HSE06 run on AlCsF6Mg in Imma, no. 74 finished: theoretical VBM–CBM gap = 9.44 eV
revTPSS run on AlGe in P-1, no. 2 finished: theoretical VBM–CBM gap = 0.00 eV
r²SCAN run on As2CePd2 in I4/mmm, no. 139 finished: theoretical VBM–CBM gap = 0.00 eV
HSE06 run on GeHfTe3 in Pnma, no. 62 finished: theoretical VBM–CBM gap = 0.59 eV
HSE06 with spin-orbit coupling run on Bi2LaTl2 in Cmcm, no. 63 finished: theoretical VBM–CBM gap = 0.00 eV
HSE06 run on BaCd2O3 in Pmmn, no. 59 finished: theoretical VBM–CBM gap = 1.73 eV
HSE06 run on InSiTe3 in P-31m, no. 162 finished: theoretical VBM–CBM gap = 0.81 eV
HSE06 run on Ag2BaSiTe4 in I222, no. 23 finished: theoretical VBM–CBM gap = 0.18 eV
DD-RSH-CAM with spin-orbit coupling run on orthorhombic BaSi2 finished: theoretical VBM–CBM gap = 1.29 eV [measured: band gap = 1.24 eV (diffuse reflectance)]
r²SCANh run on BeN24Ta8Zn15 in P1, no. 1 finished: theoretical VBM–CBM gap = 3.48 eV
DD-r²SCANH with spin-orbit coupling run on Ga2TeS2 in I41md finished: theoretical VBM–CBM gap = 3.39 eV
PBE0 run on SrMg2O3 in Immm finished: theoretical VBM–CBM gap = 5.72 eV
r²SCAN run on AuBa3In in Fmmm, no. 69 finished: theoretical VBM–CBM gap = 0.00 eV
r²SCAN+rVV10 run on C6H4SBr2 in P2_1/c, no. 14 finished: theoretical VBM–CBM gap = 2.74 eV
r²SCAN+rVV10 run on Sc2CuAu in P4/mmm finished: theoretical VBM–CBM gap = 0.00 eV
r²SCAN+rVV10 run on Ba3P2 in I-42d finished: theoretical VBM–CBM gap = 0.35 eV
HSE06 run on Cd(C5H3O2N2)(N3) in P2_1/c, no. 14 finished: theoretical VBM–CBM gap = 3.61 eV
HSE06 run on Mg8Ir7VF48 in R-3 finished: theoretical VBM–CBM gap = 2.14 eV
HSE06 run on FO5TiTlW in Ima2, no. 46 finished: theoretical VBM–CBM gap = 4.33 eV
HSE06 run on Al13S21Tl3 in Cm, no. 8 finished: theoretical VBM–CBM gap = 4.11 eV
HSE06 run on TbAlGe2O7 in P21/c (remark: 4f levels left out) finished: theoretical VBM–CBM gap = 5.50 eV
r²SCAN run on AlCa10NbO50Si10Ti8 in P-1, no. 2 finished: theoretical VBM–CBM gap = 3.38 eV
HSE06 run on K2N2O5 in P-1, no. 2 finished: theoretical VBM–CBM gap = 4.38 eV
HSE06 run on Al2O4Pb in Ama2, no. 40 finished: theoretical VBM–CBM gap = 5.27 eV